According to PET-OMat-S (machine-learned potential), Sc3AgIn2 in P-3m1 has a shear modulus (Hill average) of 25.49 GPa, a Young's modulus (Hill average) of 68.20 GPa, an elastic constant C11 of 128.8 GPa, an elastic constant C12 of 49.51 GPa, an elastic constant C13 of 32.48 GPa and an elastic constant C33 of 143.9 GPa.

According to r²SCAN, Zr2RuZn(110) in P4/mmm (9.2 Å thick) has a calculated band gap of 0.0 eV.

According to PBEsol+SOC, V5CrPd2 in P-4m2 (remark: doubtful) has a density of states within about 0.4 eV of the Fermi level of 1.323 states/eV per atom, a largest spin moment on one atom of 1.282 μB, a largest orbital moment on one atom, in size of 0.004 μB and an energy of mixing from V3Pd and Cr3Pd in the Pm-3n structure of -1.307 meV/atom.

At the r²SCAN level, the neutral V_In defect (site 2 of 3) in In5Sn3 in P4/mmm (in the tin-rich limit, using a cell of 32 atoms) shows a formation energy of 0.3 eV.

At the BEEF-vdW level, MgSc5Ni4(101) in P4/mmm (12.4 Å thick) (remark: doubtful: it includes the strain energy of another functional's geometry) shows a surface energy of 1.6 J/m².

According to GGA-PBEsol, the (100) surface of Ra2AuO3 in Immm (7.7 Å film) has a surface energy of 0.8 J/m².

According to r²SCAN, the In_Ta defect in Sr2ZrTaO6 in P-1 (substituted fraction x = 1/4) has a lattice constant a of 5.768 Å, a lattice constant b of 5.771 Å, a lattice constant c of 5.771 Å, a mean distance from the doped site to its 6 nearest neighbours of 2.141 Å and a change in volume per atom of 0.504 %.

At the WC level, the Mo_Ta defect in A15 Ta3Au in Pm-3n (substituted fraction x = 1/24) shows a density of states within about 0.4 eV of the Fermi level of 1.091 states/eV per atom.

According to r²SCAN, the Ga_Sn defect in Pd2CuSn in P4/mmm (substituted fraction x = 1/8) has a density of states within about 0.4 eV of the Fermi level of 0.427 states/eV per atom.

According to r²SCAN+SOC, the Pd_Zn defect (6-fold site) in SrZn5 in P6/mmm (substituted fraction x = 1/30) has a density of states within about 0.4 eV of the Fermi level of 0.381 states/eV per atom.

At the HSE level, the In_Nb defect in ferroelectric LiNbO3 in R3c (substituted fraction x = 1/8) shows a calculated widest gap near the Fermi level of 2.981 eV, a calculated gap between filled and empty levels of 1.227 eV, a net spin moment of the cell of 2 μB and a largest spin moment on one atom of 0.577 μB. Experimentally, undoped LiNbO3 (trigonal, R3c) has a band gap of 4.0 eV.

According to PET-OMat-S (machine-learned potential), a neutral As-on-Sb antisite in Hf4Sb2AsP in P-3m1 (32-atom cell, from the pure elements) has a formation energy of -0.7 eV.

According to HSE, a neutral S-on-Se antisite in WMo3S6Se2 in Imm2 (24-atom cell) has a calculated widest gap near the Fermi level of 1.198 eV and a calculated gap between filled and empty levels of 1.198 eV.

At the r²SCAN level, Mg3AgIn12 in P4/mmm shows a density of states within about 0.4 eV of the Fermi level of 0.391 states/eV per atom.

At the MACE-MPA-0+D3(BJ) (machine-learned potential) level, the As_Ge defect in cubic antiperovskite Ca3GeO (substituted fraction x = 1/8) shows a substitution energy of -0.7 eV.

According to r²SCAN, Mn2IrN(11-20) in P-6m2 (11.9 Å thick) (remark: doubtful: the cells may be in different spin or electronic states, so their differences needn't come from the stated change) has a net magnetic moment of 1.0 μB per atom.

According to r²SCAN, the Cu_Zn defect in Zr3Pd3Zn2Al in Cm (substituted fraction x = 1/12) has a substitution energy of 0.5 eV.

At the optB88-vdW level, the Au_Rh defect (site 2 of 3) in Sr2Rh4InAs3 in C222 (substituted fraction x = 1/12) shows a density of states within about 0.4 eV of the Fermi level of 0.634 states/eV per atom.

At the PBEsol+SOC level, MoMn2Al in Fm-3m (remark: doubtful) shows a density of states within about 0.2 eV of the Fermi level of 1.435 states/eV per atom, a largest spin moment on one atom of 2.550 μB and a largest orbital moment on one atom, in size of 0.028 μB.

According to GGA-PBEsol, the Sb_Te defect (site 3 of 4) in Cd2ZnSeTe2 in P3m1 (substituted fraction x = 1/16) (remark: doubtful: the moment doesn't fit the electron count, so bands are partly filled on this k-mesh) has a calculated gap between filled and empty levels of 0.000 eV.

According to LDA, La3MnInS7 in P6_3 (remark: not the ground state) has a largest spin moment on one atom of 4.557 μB.

According to HSE, Bi substituting for Ca in CsCaHF2 in P4/mmm (1 in 6) (remark: doubtful) has a calculated widest gap near the Fermi level of 1.696 eV.

According to HSE, the neutral Bi_Ta defect in BiTaO4 in Pnc2 (24-atom cell, μ_i = μ_i(pure element)) (remark: doubtful: it includes the strain energy of another functional's geometry) has a formation energy of 8.0 eV.

According to r²SCAN, the Sn_S defect in chalcopyrite AgAlS2 (12.5% Sn-doped) has a calculated widest gap near the Fermi level of 0.894 eV and a calculated gap between filled and empty levels of 0.894 eV. In the lab, undoped AgAlS2 (I-42d) shows a band gap of 3.13 eV (single crystal, room-temperature gap).

According to HISS, Co2Pt2Cu3(100) in C2/m (10.2 Å thick) (remark: doubtful: it includes the strain energy of another functional's geometry) has a surface energy of 1.9 J/m².

According to r²SCAN+D3(BJ), Pt2AuAg3(0001) in P-3m1 (7.1 Å thick) has a calculated band gap of 0.0 eV.

At the r²SCAN+D3(BJ) level, the neutral H_i defect in Bi3SbS2Te4 in P1 (supercell of 30 atoms) shows a calculated widest gap near the Fermi level of 0.548 eV and a calculated gap between filled and empty levels of 0.000 eV.

According to GGA-PBEsol, the Ge_Nb defect in L12 NbRu3 (12.5% Ge-doped) has a density of states within about 0.4 eV of the Fermi level of 1.095 states/eV per atom.

According to HLE17, Mg4Ag5Bi(110) in P4/mmm (7.1 Å thick) has a work function of 4.4 eV.

At the GGA-PBEsol level, ordered CsNa0.5Li0.5Te0.75Se0.25 in Fmm2 shows a bulk modulus of 17 GPa.

According to LDA, the (100) surface of Ni4ZnAl in C2/m (3.8 Å film) (remark: doubtful: it includes the strain energy of another functional's geometry) has a surface energy of 2.8 J/m².

At the GGA-PBEsol level, the Ga_Al defect (8-fold site) in Rh3CoAl4 in P4/mmm (substituted fraction x = 1/16) shows a density of states within about 0.4 eV of the Fermi level of 0.323 states/eV per atom, a spin polarisation near the Fermi level of 7.22 %, a net spin moment of the cell of 1.071 μB and a largest spin moment on one atom of 0.328 μB.